{"formula": "TiPtSe4", "sg": "P-3m1", "xc": "LDA (VWN)", "mean density of states in a window of roughly ±0.2 eV centred on E_F [states/eV per atom]": 0.306}
{"formula": "ZnMg2O3", "sg": "P3m1, no. 156", "case": "-2.4% isotropic strain within the (0001) plane", "xc": "PBEsol", "hole effective mass m_h* harmonically averaged over directions [m_0]": 0.989, "strain energy per atom [meV atom⁻¹]": 8.974, "mean in-plane stress σ_∥ (positive = tensile) [GPa]": -5.098}
{"formula": "Sn5C3", "sg": "P-43m, no. 215", "xc": "PBEsol", "cell volume per atom [Å3/atom]": 20.0}
{"formula": "MnZn3", "sg": "Pm-3m", "xc": "r²SCAN", "remark": "not the ground state", "calculated band gap [eV]": 0.00}
{"formula": "Al2Ga2Sc3LuO12", "sg": "R3, no. 146", "xc": "SevenNet-0 (machine-learned potential)", "remark": "without LO-TO splitting", "ω_max(Γ) [1/cm]": 687}
{"formula": "Zr2LaNaO6", "sg": "Pmma, no. 51", "case": "Pmma atomic arrangement with 67% mixed pairs", "xc": "LAK", "remark": "doubtful: it includes the strain energy of another functional's geometry", "ΔH_f [eV/atom]": -3.55}
{"formula": "InPtLa", "sg": "P-62m, no. 189", "xc": "r²SCAN", "ΔH_f [eV/atom]": -1.11}
{"formula": "FeCsBr4", "sg": "P4/mmm, no. 123", "xc": "HSE06", "maximum local spin moment [μ_B]": 3.923}
{"formula": "NbTiH4", "sg": "R-3m, no. 166", "xc": "r²SCAN", "mean density of states in a window of roughly ±0.2 eV centred on E_F [states/eV per atom]": 0.363}
{"formula": "Ge2NCl", "case": "2D sheet", "xc": "PBE", "lowest optical-branch frequency at the BZ center (negative for an imaginary mode) [1/cm]": 49.87}
{"formula": "VSe2", "case": "sheet, on the lattice of VS2", "xc": "WC", "remark": "doubtful", "mean density of states in a window of roughly ±0.2 eV centred on E_F [states/eV per atom]": 0.760}
{"formula": "wurtzite InP", "case": "+1% isotropic strain within the (0001) plane", "lab value": "unstrained InP (F-43m): volume = 25.03 Å³/atom (diffraction)", "xc": "PBEsol", "cell volume per atom [Å3/atom]": 25.6}
{"formula": "ZnHgCdSe3", "sg": "C222_1, no. 20", "xc": "PBEsol", "cell volume per atom [Å3/atom]": 26.4}
{"formula": "W5Mo2N7", "sg": "P-6m2", "case": "+2% uniaxial strain along [0001]", "xc": "PET-OMat-S (machine-learned potential)", "cell volume per atom [Å3/atom]": 10.4}
{"formula": "GeC", "sg": "Cm, no. 8", "xc": "GFN1-xTB (tight binding)", "mean density of states in a window of roughly ±0.2 eV centred on E_F [states/eV per atom]": 0.170}
{"formula": "InSc3O6", "sg": "Pc, no. 7", "xc": "LDA", "calculated band gap [eV]": 3.70}
{"formula": "Al2LaYO6", "sg": "P-3m1, no. 164", "xc": "PBE", "remark": "without LO-TO splitting", "ω_max(Γ) [1/cm]": 856}
{"formula": "Co2Pt2GeSi3", "sg": "Pm, no. 6", "xc": "WC", "mean density of states in a window of roughly ±0.2 eV centred on E_F [states/eV per atom]": 0.255}
{"formula": "Al5Cu4Au", "sg": "C2/m, no. 12", "xc": "PET-OMat-S (machine-learned potential)", "remark": "without LO-TO splitting", "ω_max(Γ) [1/cm]": 377}
{"formula": "VMg4N4", "sg": "P-43m, no. 215", "case": "+2.4% isotropic strain within the (110) plane", "xc": "PBEsol", "cell volume per atom [Å3/atom]": 12.5}
{"formula": "AuAgK4SbAs", "sg": "Cm, no. 8", "case": "+0.75% isotropic strain within the (001) plane", "xc": "PBEsol", "calculated band gap [eV]": 1.03}
{"formula": "Au2Y", "sg": "P6/mmm, no. 191", "case": "external pressure of 3 GPa", "xc": "rSCAN", "remark": "doubtful", "average Fermi velocity [10⁵ m/s]": 5.352}
{"formula": "CrO3", "sg": "Ama2, no. 40", "case": "-3.6% isotropic strain within the (001) plane", "lab value": "CrO3 (Ama2): a = 5.743, b = 8.557, c = 4.789 Å (diffraction, on the paper's own axes); unstrained CrO3 (Ama2): density = 2.82 g/cm³ (single crystal, X-ray density, X-ray diffraction)", "xc": "PBE+D3(BJ)", "lattice parameter a [Å]": 5.542, "unit-cell parameter b [Å]": 8.174, "c-axis lattice parameter [Å]": 4.918, "crystal density [g/cm3]": 2.982, "average distance from each atom to its closest neighbor [Å]": 1.624, "shortest bond length from O to its first coordination sphere [Å]": 1.581}
{"formula": "Al2CdNiBe2", "sg": "Pm, no. 6", "case": "external pressure of 12 GPa", "xc": "PBE", "cell volume per atom [Å3/atom]": 12.8}
{"formula": "SnCaNa2O4", "sg": "C2/m, no. 12", "case": "-0.8% isotropic strain within the (010) plane", "xc": "LDA", "remark": "doubtful: it includes the strain energy of another functional's geometry", "strain energy per atom [meV atom⁻¹]": -2.596}
{"formula": "Ti2LaKO6", "sg": "Amm2, no. 38", "case": "+2% uniaxial deformation along [001]", "xc": "PBE", "strain energy per atom [meV atom⁻¹]": 2.031, "σ (uniaxial, tension positive) [GPa]": 2.853}
{"formula": "MnThSe3", "sg": "Cmcm, no. 63", "lab value": "volume = 23.95 Å³/atom (diffraction)", "xc": "SevenNet-l3i5 (machine-learned potential)", "remark": "not the ground state", "cell volume per atom [Å3/atom]": 24.3}
{"formula": "Cs2BaV4O12", "sg": "P4/mmm", "xc": "PBE0", "calculated E_g^dir [eV]": 5.007}
{"formula": "MoZrN2", "sg": "R-3m, no. 166", "case": "-0.75% isotropic strain within the (0001) plane", "xc": "WC", "mean density of states in a window of roughly ±0.2 eV centred on E_F [states/eV per atom]": 0.521}
{"formula": "ZnCd2MgO4", "sg": "P3m1, no. 156", "xc": "HSE06", "calculated E_g^dir [eV]": 1.501}
{"formula": "AgIrW2", "sg": "Pmm2, no. 25", "xc": "revTPSS", "cell volume per atom [Å3/atom]": 15.1}
{"formula": "Fe3CuZn4", "sg": "Im-3m", "xc": "PBE", "remark": "not the ground state", "crystal density [g/cm3]": 7.919, "average distance from each atom to its closest neighbor [Å]": 2.560, "lattice parameter a [Å]": 5.912, "avg. NN distance at the Fe site (8 neighbors) [Å]": 2.560}